Simulation summary

compound; symmetry; system; functional; remark; highest-frequency Γ mode without LO–TO splitting [cm-1]; experimental value
Al2PbS4; #97; -; DFT-r2SCAN; without LO-TO splitting; 511; -
Ba3PdO4; I4/mmm; -; DFT-HSE06; without LO-TO splitting; 604; -
HfSeH2; R-3m; -3% biaxial strain in the (0001) plane; HSE06+D3; without LO-TO splitting; 1555; -
RuK2O2Cl4; #139; -; DFT (LDA); without LO-TO splitting; 915; -
NbVC; #160; -; PET-OMAD-S (machine-learned potential); without LO-TO splitting; 688; -
MgPb3Se2Te2; #160; +2% (10-10) biaxial strain, out-of-plane dimension fixed; SevenNet-0 (machine-learned potential); without LO-TO splitting; 195; -
magnesium silicide; #225; -; PBEsol+D3(BJ); without LO-TO splitting; 301; highest zone-centre phonon = 266.9 cm⁻¹ (300 K, infrared-active TO mode)
CsOsF6; R-3; +1.5% uniaxial strain along [1-100]; DFT-HSE06; without LO-TO splitting; 691; -
Ag3Zr2Ge; #25; -; DFT-PBEsol; without LO-TO splitting; 218; -
LaSeCl; F-43m; -; vdW-DF-C09; without LO-TO splitting; 185; -
LiInZrSe3; P21/m; -; PET-OMat-S (machine-learned potential); without LO-TO splitting; 412; -
Zn3Rh2IrZr3; #189; -; DFT-PBEsol; without LO-TO splitting; 228; -